formula  symmetry  case  lab value  method  remark  result
PtZn2Al  P63/mmc  -  -  r²SCAN  -  density of states within about 0.2 eV of the Fermi energy 0.212 states/eV per atom
C9H11NO3  P1  -  volume 9.32 Å³/atom (173 K, diffraction)  HSE06+D3  -  volume 9.0 Å³/atom
rock salt gallium telluride  Fm-3m  +1.5% uniaxial strain along [001], other dimensions held  unstrained GaTe (layered, C2/m): band gap 1.8 eV (0 K)  r²SCAN  -  calculated VBM–CBM gap 0.00 eV
SrAu2GeO4  I222  -3% uniaxial strain along [010]  -  r²SCAN  -  volume 16.1 Å³/atom
CoAgSn2  P-3m1  on the lattice of CoCuSn2  -  rSCAN  -  density of states within about 0.2 eV of the Fermi energy 0.517 states/eV per atom; ⟨vF⟩ 6.667 10⁵ m/s
MgCdZn2O4  I-4m2  -  -  r²SCAN  -  effective mass of electrons 0.22 mₑ
Au2HgSiS2Se2  Fmm2  -  -  HSE  -  calculated direct band gap 0.450 eV; hole effective mass (harmonic mean over directions) 0.172 mₑ
KNCO  R3m  -  -  AFQMC  -  cohesive energy Ec 5.031 eV atom⁻¹
FeIr4  C2/m  -1% biaxial strain in the (001) plane  -  PBEsol+SOC  -  calculated VBM–CBM gap 0.00 eV
NbMo5  Cmmm  -  -  GGA-PBEsol  -  volume 15.6 Å³/atom
HfAg5  P4/mmm  -  -  DFT-LDA  -  formation energy from the elements 0.00 eV atom⁻¹
Ru12Al2In  I4/m  -  -  PET-OMat-S (machine-learned potential)  -  shear modulus (VRH average) 84.74 GPa; aggregate Young's modulus Y (VRH) 226.1 GPa; C11 328.4 GPa; C12 171.1 GPa; C13 181.1 GPa; C33 319.6 GPa
Sr5Te4Se  C2/m  -  -  HSE  -  average of the 6 shortest interatomic distances from the Te site 3.331 Å
LiNCO  Cmcm  -  -  r2SCAN+D3(BJ)  -  calculated VBM–CBM gap 5.90 eV
Co2Pd2Pt  I4mm  -  -  EAM (force field)  -  volume 13.3 Å³/atom
Sr4N2FCl  R-3m  -  -  PET-MAD-S 1.6 (machine-learned potential)  -  C44 28.42 GPa; Poisson's ratio from the Hill-averaged bulk and shear moduli 0.243; longitudinal wave speed cL in a polycrystal 4.659 km/s; polycrystalline transverse sound velocity 2.716 km/s; θD from the mean sound velocity 324.7 K
rock salt cadmium oxide  -  +1.6% biaxial strain in the (001) plane, other dimensions held  -  r²SCAN  -  density of states within about 0.2 eV of the Fermi energy 0.071 states/eV per atom; E_strain 6.217 meV/atom; mean biaxial stress (tension positive) 4.794 GPa
Li2MgSiS4  I-4  -1% biaxial strain in the (001) plane  -  HSE  -  lattice strain perpendicular to the (001) planes 1.252 %
OsBi6O12  R-3  -  -  CHGNet 0.3.0 (machine-learned potential)  without LO-TO splitting  ω_max(Γ) 638 cm-1
K2MgCoH6  P-3m1  -  -  MACE-MPA-0 (machine-learned potential)  -  volume 13.4 Å³/atom
GaAl3BP5  R3m  -0.5% biaxial strain in the (10-10) plane  -  evGW0@r2SCAN  -  calculated VBM–CBM gap 2.06 eV
AsNS2Cl6  Immm  -  -  r2SCAN+D3(BJ)  -  volume 23.9 Å³/atom
Cr3AgO8  C2/m  -  -  GGA-PBEsol  -  volume 13.1 Å³/atom
Zr2Sn  P63/mmc  -  -  r²SCAN  -  density of states within about 0.2 eV of the Fermi energy 0.345 states/eV per atom